DFT results

At the PBE+D2 level, ZnSiN₂ (space group P3m1) (under 9 GPa) shows a lowest optical phonon frequency at Γ (imaginary shown as negative) of 155.0 cm^-1.

According to PBE, cubic CsPbBr₃ (space group Pm-3m) has a bulk modulus B0 of 19 GPa. Measurements on CsPbBr3 (orthorhombic perovskite, Pnma) find a bulk modulus of 17.5 GPa (300 K, high-pressure synchrotron powder XRD).

According to PBEsol, cubic perovskite CsHgF₃ has a calculated energy band gap of 0.50 eV.

According to PBEsol, Al₂PAs (space group Pmn2₁) (+1.6% (001) biaxial strain) has a unit-cell edge length a of 3.997 Å, a b of 6.923 Å, a unit cell dimension c of 6.406 Å, a density of 2.995 g/cm^3, a mean NN distance of 2.409 Å and a smallest first-neighbour distance of aluminum of 2.393 Å.

At the PBEsol level, VMoN₂ (space group P-6m2) (-1.5% (0001) biaxial strain) shows a V/N of 8.9 A^3/atom.

At the PBE+U level, K2PdNi3O6 (space group C2/m) shows a maximum spin magnetic moment on a single atom of 1.740 μ_B.

At the rVV10 level, MnCl₂ (space group R-3m) (constrained to the CoCl₂ lattice) shows a GH of 17.09 GPa, an isotropic Young's modulus in the Voigt–Reuss–Hill (VRH) scheme of 45.49 GPa, a C11 of 86.13 GPa, a C12 of 36.68 GPa, a C13 of 27.09 GPa and a C33 of 59.44 GPa.

At the vdW-DF-C09 level, SbVTe₄ (space group Pmn2₁) (-2% (001) biaxial strain) shows a DOS within ~0.4 eV of EF of 0.694 states/eV per atom.

At the MACE-MPA-0 (machine-learned potential) level, SrInSn (space group P63/mmc) shows a V/N of 31.3 A^3/atom.

At the PBE level, DyBi₂O₄Cl (space group P4/mmm) shows a unit-cell edge length a of 3.903 Å, a unit cell dimension c of 9.097 Å, a density of 8.148 g/cm^3 and a mean NN distance of 2.417 Å. In the lab, DyBi2O4Cl (P4/mmm) shows a = 3.855, c = 8.893 Å (diffraction).

According to PBE, Pb₂AlTaO₆ (space group Fm-3m) has a V/N of 12.4 A^3/atom.

At the PBE+U level, CdCoMn₄O₈ (space group F-43m) shows a net magnetization of 0.93 μ_B/atom.

According to SevenNet-0 (machine-learned potential), stannite-type Cu₂HgSiTe₄ has an enthalpy of formation of -0.14 eV per atom.

At the PBE level, FeNiB₂ (space group Pmn2₁) shows a unit-cell edge length a of 3.073 Å, a b of 5.200 Å, a unit cell dimension c of 3.964 Å, a density of 7.140 g/cm^3, a mean NN distance of 1.967 Å and a smallest first-neighbour distance of boron of 1.845 Å.

According to PBEsol, BaCaTi₂O₆ (space group Fm-3m) (+1.5% equibiaxial strain in (111), other strain components zero) has a strain energy of 7.097 meV/atom and a mean biaxial stress (tension positive) of 6.254 GPa.

At the PBE level, Ni₃Sn₄ (space group C2/m) (+1.6% (010) biaxial strain) shows a V/N of 19.1 A^3/atom. In the lab, unstrained Ni3Sn4 (C2/m) shows a volume of 17.86 Å³/atom (diffraction).

According to PBE, AgCo₃ (space group Pmmm) (remark: doubtful: it includes the strain energy of another functional's geometry) has an enthalpy of formation of 0.30 eV per atom.

According to PBEsol, NbRu₄MoC₆ (space group P-6m2) has a V/N of 9.9 A^3/atom.

According to SevenNet-l3i5 (machine-learned potential), GeSi₅N₈ (space group I-4) (-0.8% (001) biaxial strain) has a strain energy of 1.336 meV/atom and a mean biaxial stress (tension positive) of -2.706 GPa.

At the r²SCAN level, BSnN2Cl (space group I-4m2) shows a V/N of 13.4 A^3/atom.

At the r²SCAN level, FeGe₂ (space group Fmmm) (remark: doubtful: it includes the strain energy of another functional's geometry) shows an enthalpy of formation of 0.10 eV per atom.

At the AM05 level, MnRuP2 (space group P21/m) shows a DOS within ~0.2 eV of EF of 0.576 states/eV per atom.

At the PBEsol level, NaLaTi2O6 (space group P4/mmm) (+0.8% uniaxial strain along [110]) shows a unit-cell edge length a of 3.862 Å, a unit cell dimension c of 7.776 Å, a density of 5.063 g/cm^3, a mean NN distance of 2.077 Å, a smallest first-neighbour distance of sodium of 2.717 Å and a longest Na–neighbour distance in the first coordination sphere of 2.841 Å.

According to PBEsol, Lu₂TiAlO₆ (space group Fm-3m) has an enthalpy of formation of -3.03 eV per atom.